First-principles data

* long-period superstructure ε-Cu3Sn: revPBE+D3 V/N 13 Å³/atom; vs lab value: volume = 14.29 Å³/atom (293 K, diffraction)
* Ba6Al4(B6O13)(B6O14)(BO3)2 (P-1): r2SCAN0 V/N 12 Å³/atom; vs lab value: volume = 12.44 Å³/atom (290 K, diffraction)
* GdRh (Pm-3m): r2SCAN0 V/N 21 Å³/atom; vs lab value: volume = 20.27 Å³/atom (diffraction)
* NaBaP3O9 (P2_12_12_1): revTPSS V/N 14 Å³/atom; vs lab value: volume = 14.02 Å³/atom (diffraction)
* rutile OsO2: PBE0 V/N 11 Å³/atom; vs lab value: volume = 10.75 Å³/atom (diffraction)
* LaB4 (P4/mbm): HSE06+D3 V/N 11 Å³/atom; vs lab value: volume = 11.21 Å³/atom (diffraction)
* YGa2 (P6/mmm): SCAN V/N 21 Å³/atom; vs lab value: volume = 21.05 Å³/atom (diffraction)
* Ca4GdO(BO3)3 (Cm): revPBE V/N 13 Å³/atom; vs lab value: volume = 12.49 Å³/atom (diffraction)
* NbF5 (C2/m): vdW-DF-cx V/N 16 Å³/atom; vs lab value: volume = 14.72 Å³/atom (diffraction)
* Ba3Zr2S7 (P42/mnm): PBEsol V/N 26 Å³/atom; vs lab value: volume = 26.32 Å³/atom (153 K, diffraction)
* D03 Fe3Si: BLYP V/N 11 Å³/atom; vs lab value: volume = 11.34 Å³/atom (diffraction)
* MnGeP2 (I-42d): r2SCAN V/N 21 Å³/atom
* chalcopyrite CuAlS2: SCAN V/N 18 Å³/atom; vs lab value: volume = 18.57 Å³/atom (diffraction)
* RbBi2 (Fd-3m): vdW-DF3-opt2 V/N 36 Å³/atom
* olivine-type LiMgPO4: PBE+D3 V/N 10 Å³/atom; vs lab value: volume = 10.05 Å³/atom (diffraction)
* Ba6BiB3S12 (P2_1/c): r2SCAN-L V/N 26 Å³/atom; vs lab value: volume = 25.68 Å³/atom (293 K, diffraction)